EuMg2Sb2 [P-3m1] (face: (0 0 1)) was studied in r²SCAN+rVV10, with faces that PET-OMat relaxed and DFT didn't, where its formation energy of a 5 nm nanoparticle (slabs relaxed with an MLIP only) equals -0.806 eV atom⁻¹. Within HSE06, BiHgZnO3 [P2/m] is found to have a theoretical min. direct gap of 2.11 eV. Within PBE, a (103)-oriented Ir2GaB2 surface [I4/mmm] is found to have a γ_surf of 1.2 J m-2. TiO2 [I-42d] was studied in r²SCAN+rVV10, where its formation enthalpy equals -3.2 eV atom⁻¹. As measured, TiO2 (phase not stated) has a formation enthalpy of -939.7 kJ/mol (298.15 K). Within r²SCAN+rVV10, As4Se6 [Fd-3m] is found to have an average volume per atom of 37 Å3/atom. Experimentally, As4Se6 (P21/c) has a volume of 25.93 Å³/atom (diffraction). Within r2SCAN, HgBe12S13 [R3] is found to have an average volume per atom of 15 Å3/atom. EuPb2As2 [P-3m1] was studied in r²SCAN+rVV10, where its calculated density equals 7.97 g/cm³, its energy relative to the most stable decomposition products equals 11 meV per atom, its cohesive energy Ec equals 3.63 eV atom⁻¹ and its Fermi-level density of states equals 0.14 per eV per atom. Within r2SCAN, Li2CaO2 [P-3m1] is found to have a dimensionless Fröhlich parameter α (electrons) of 2.87, a binding energy of the large electron polaron of 231.1 meV, a hole Fröhlich coupling constant α of 3.92, an Eb of the large hole polaron of 320.5 meV, a clamped-ion dielectric constant ε∞ for polaron modeling of 3.13 and a zero-frequency permittivity ε(0) used in polaron modelling of 9.9. Within r2SCAN, LaCuAs2 [I4/mmm] is found to have an average volume per atom of 21 Å3/atom. Within LDA, the AlN/GaN heterostructure at −1.2% strain (TiC gate, 13 ML barrier, In in layer 2 of the channel) (remark: planes in order from the GaN) is found to have a 2DEG density of 20.5 10¹²/cm², a φb,mean of 2.36 eV, a lowest buckling distance among the nitride planes of 0.56 Å, a 2DEG depth of 3.46 Å and a subband splitting energy of 0.967 eV. Al3BPN3 [P3m1] was studied in HSE06, where its theoretical VBM–CBM gap equals 1.8 eV. The (001) surface of Ba2PdO3 [Immm] was studied in r2SCAN, where its γ_surf equals 0.5 J m-2. Within r2SCAN, Ca3Pd13Sb2 [I4/mmm] is found to have an average volume per atom of 18 Å3/atom. Within PBE, MoSi2-type TaNi2 is found to have a total magnetic moment per atom of 0.0 μB/atom. Within r2SCAN, EuYAl4 [F-43m] is found to have a maximum local magnetic moment of 6.89 μB, a saturation magnetization of 0.00 T, a spin polarization ratio at the Fermi energy (absolute value) of 0.0 % and a magnetic energy difference ΔE = E_other − EFM (lowest-energy other order) of -19 meV per magnetic atom. The (011) surface of AuGa [Pnma] was studied in r2SCAN, where its γ_surf equals 0.8 J m-2.